We ran PBE0 on Ba5Si8O21 (C2/c, no. 15) (remark: without LO-TO splitting) and found that its highest phonon wavenumber at q = 0 (without LO–TO splitting) is 1200 cm-1.
We ran r2SCANh on V2Mo2O11 (P1, no. 1) (remark: without LO-TO splitting) and found that its highest phonon wavenumber at q = 0 (without LO–TO splitting) is 1100 cm-1.
In the lab, Bi2GeTe4 (R-3m) shows a highest zone-centre phonon of 159.8 cm⁻¹ (single crystal, 4 K, Raman scattering). We ran r2SCAN+rVV10 on Bi2GeTe4 (R-3m, no. 166) (remark: without LO-TO splitting) and found that its highest phonon wavenumber at q = 0 (without LO–TO splitting) is 153 cm-1.
We ran r2SCANh on Mg2Ti3O8 (C2/m) (remark: without LO-TO splitting) and found that its highest phonon wavenumber at q = 0 (without LO–TO splitting) is 722 cm-1.
We ran r2SCAN on VO2F (Cc, no. 9) (remark: without LO-TO splitting) and found that its highest phonon wavenumber at q = 0 (without LO–TO splitting) is 1021 cm-1.
When KLa5Ti5O18 (R3, no. 146) is calculated with PBEsol (remark: without LO-TO splitting), the highest phonon wavenumber at q = 0 (without LO–TO splitting) is 797 cm-1.
We ran r2SCAN on ScNb3O6 (R-3, no. 148) (remark: without LO-TO splitting) and found that its highest phonon wavenumber at q = 0 (without LO–TO splitting) is 766 cm-1.
We ran PBEsol+U on Pb2FeNbO6 (R3, no. 146) (remark: without LO-TO splitting) and found that its highest phonon wavenumber at q = 0 (without LO–TO splitting) is 774 cm-1.
When ZnHfF6 (R-3, no. 148) is calculated with r2SCAN (remark: without LO-TO splitting), the highest phonon wavenumber at q = 0 (without LO–TO splitting) is 652 cm-1.
When Na3Ag2AuS3 (Fddd, no. 70) is calculated with r2SCANh (remark: without LO-TO splitting), the highest phonon wavenumber at q = 0 (without LO–TO splitting) is 358 cm-1.
In the lab, GdFeO3 (Pnma) shows a highest zone-centre phonon of 640.5 cm⁻¹ (powder, 80 K, Raman). When GdFeO3 (R3c) is calculated with r2SCAN+U (remark: without LO-TO splitting), the highest phonon wavenumber at q = 0 (without LO–TO splitting) is 673 cm-1.
We ran r2SCANh on NaTaO3 (R-3c, no. 167) (remark: without LO-TO splitting) and found that its highest phonon wavenumber at q = 0 (without LO–TO splitting) is 971 cm-1.
We ran r2SCAN+D4 on BiAsO3 (Pnn2, no. 34) (remark: without LO-TO splitting) and found that its highest phonon wavenumber at q = 0 (without LO–TO splitting) is 741 cm-1.
When Cu2BeSiTe4 (I-4) is calculated with r2SCANh (remark: without LO-TO splitting), the highest phonon wavenumber at q = 0 (without LO–TO splitting) is 444 cm-1.
We ran r2SCANh on La2GeP2O2 (P-4m2, no. 115) (remark: without LO-TO splitting) and found that its highest phonon wavenumber at q = 0 (without LO–TO splitting) is 481 cm-1.
When ordered BaHg3Zr0.5Ti3.5O12 (R3, no. 146) is calculated with r2SCANh (remark: without LO-TO splitting), the highest phonon wavenumber at q = 0 (without LO–TO splitting) is 801 cm-1.
When MgNiO2 (R-3m) is calculated with r2SCAN+U (remark: without LO-TO splitting), the highest phonon wavenumber at q = 0 (without LO–TO splitting) is 569 cm-1.
When In5Ta5O4(CN2)F20 (Cm, no. 8) is calculated with HSE06 (remark: without LO-TO splitting), the highest phonon wavenumber at q = 0 (without LO–TO splitting) is 2217 cm-1.
We ran r2SCAN+U on TiVO3 (R3c, no. 161) (remark: without LO-TO splitting) and found that its highest phonon wavenumber at q = 0 (without LO–TO splitting) is 644 cm-1.
When BaZrSb2O6 (P-3m1) is calculated with r2SCANh (remark: without LO-TO splitting), the highest phonon wavenumber at q = 0 (without LO–TO splitting) is 881 cm-1.
When NdTiTaO6 (Pc, no. 7) is calculated with r2SCANh (remark: without LO-TO splitting), the highest phonon wavenumber at q = 0 (without LO–TO splitting) is 860 cm-1.
When Cu2NiTiO4 (C2/m, no. 12) is calculated with r2SCAN+U (remark: without LO-TO splitting), the highest phonon wavenumber at q = 0 (without LO–TO splitting) is 714 cm-1.
When BaLa4Ti4O15 (P3c1) is calculated with r2SCAN (remark: without LO-TO splitting), the highest phonon wavenumber at q = 0 (without LO–TO splitting) is 790 cm-1.
We ran r2SCAN on Zn2NCl (Pna21, no. 33) (remark: without LO-TO splitting) and found that its highest phonon wavenumber at q = 0 (without LO–TO splitting) is 726 cm-1.